Computed values

We ran HSE06 on Na2LaAgI6 (space group P-3m1) (remark: without LO-TO splitting) and found that its ω_max(Γ) is 157 cm⁻¹.
When SrMgZrPt2 (space group I-4m2) is calculated with vdW-DF2, the near-Fermi-level density of states (DOS, window half-width ≈ 0.2 eV) is 0.741 states/eV per atom, the GH is 22.38 GPa, the isotropic Young's modulus in the Voigt–Reuss–Hill (VRH) scheme is 60.33 GPa, the elastic stiffness constant C11 is 91.99 GPa, the elastic stiffness constant C12 is 53.73 GPa and the elastic stiffness constant C13 is 51.72 GPa.
When BeCu2SnSe4 (space group I-4) is calculated with r2SCAN+SOC, the average electron effective mass is 0.09 m0.
We ran WC on CaY3 (space group P4/mmm) and found that its near-Fermi-level density of states (DOS, window half-width ≈ 0.2 eV) is 1.632 states/eV per atom, its average vF is 2.095 10⁵ m/s and its energy difference ΔE with respect to the P-6m2 phase is 20.64 meV atom⁻¹.
We ran BEEF-vdW on LaFBr2 (space group P63/mmc) (+1.5% uniaxial strain along [11-20]) and found that its mean atomic volume is 29.3 Å^3/atom.
We ran MACE-MPA-0 (machine-learned potential) on YBiO4 (space group I41/amd) (remark: doubtful: the cell is unstable against strain in DFT) and found that its bulk elastic modulus is 98 GPa.
When Sc4As3S (space group Cmmm) is calculated with MACE-MPA-0 (machine-learned potential), the ΔEf is -1.52 eV atom⁻¹.
We ran HSE06 on Ru2PdPtO8 (space group Immm) and found that its mean atomic volume is 10.4 Å^3/atom.
We ran MACE-MPA-0 (machine-learned potential) on In3AlN4 (space group R3m) (remark: without LO-TO splitting) and found that its ω_max(Γ) is 727 cm⁻¹.
When MgZnO2 (alloy, P63mc) is measured, the band gap is 4.5 eV (film). When MgZnO2 (space group I41/amd) (under uniaxial strain of -2.4% in the [001] direction, other dimensions fixed) is calculated with HSE12s, the calculated smallest valence-to-conduction band gap at the same k-point is 5.528 eV.
We ran HSE06 on NbW5Mo2 (space group I4/mmm) and found that its ΔEf is -0.04 eV atom⁻¹.
We ran PBEsol on Re2SSeTe2 (space group R3m) and found that its net magnetic moment μ is 0.21 μB/atom.